[r²SCAN+rVV10] Hg2CdTe3 (R3m): K0 = 43 GPa
[r²SCAN+rVV10] lithium metathiogermanate (Cmc2_1): K0 = 39 GPa
[DFT (r2SCAN)] strontium tetraborate (C2): K0 = 171 GPa
[DFT (PBE)] A15 Nb3Ga: K0 = 164 GPa; vs lab value: bulk modulus 198 GPa (powder)
[DFT (r2SCAN)] Re3Ni4Ir (P-6m2): K0 = 301 GPa
[DFT (r2SCAN)] ScTiSe2 (P-3m1): K0 = 82 GPa
[DFT (r2SCAN)] EuGeSi (I4_1md): K0 = 59 GPa
[DFT (r2SCAN)] LaYF6 (Pmn2_1): K0 = 107 GPa
[r²SCAN+rVV10] Ag2HgO2 (P4_12_12): K0 = 65 GPa
[DFT (r2SCAN)] La2Zr3Si4 (P2_1/c): K0 = 102 GPa
[DFT (r2SCAN)] Li4NpO5 (I4/m): K0 = 91 GPa
[DFT (r2SCAN)] L12 Pt3In: K0 = 220 GPa
[DFT (PBE)] Pd2TiIn (Fm-3m): K0 = 142 GPa
[DFT (r2SCAN)] ScCuSi2 (P4/nmm): K0 = 97 GPa
[r²SCAN+rVV10] Lu2MgSe4 (Fd-3m): K0 = 61 GPa
[DFT (r2SCAN)] beta-YF3-type lutetium(III) fluoride: K0 = 80 GPa
[DFT (r2SCAN)] Ta2NbWCo2 (Fmm2): K0 = 249 GPa
[r²SCAN+U] FeB2O4 (I-4): K0 = 187 GPa
[DFT (r2SCAN)] YIn2 (Imma): K0 = 63 GPa
[r²SCAN+rVV10] RhSnS (P21/c): K0 = 131 GPa
[DFT (PBE)] Pd6AlGe2 (P-62m): K0 = 148 GPa
[DFT (r2SCAN)] VCoNi2 (Cmcm), spin-unpolarized: K0 = 252 GPa
[r²SCAN+U] U2O5 (Cmcm): K0 = 180 GPa
[r²SCAN+rVV10] TlAl5Cr2O12 (R-3): K0 = 75 GPa
[DFT (PBE)] TmIr2B2 (Fddd): K0 = 200 GPa
[DFT (r2SCAN)] half-Heusler LiMgBi (F-43m): K0 = 35 GPa
[DFT (PBE)] NiIr (I41/amd): K0 = 280 GPa
[r²SCAN+rVV10] NaCuMn2O6 (Cm): K0 = 76 GPa
[DFT (r2SCAN)] Hf2TaB6 (P63/mmc): K0 = 276 GPa
[DFT (r2SCAN)] CeB2C2 (P4/mbm): K0 = 153 GPa
[DFT (r2SCAN)] TiBeP (P4/nmm): K0 = 144 GPa
[DFT (r2SCAN)] NaPd2CuZn2 (Cmmm): K0 = 92 GPa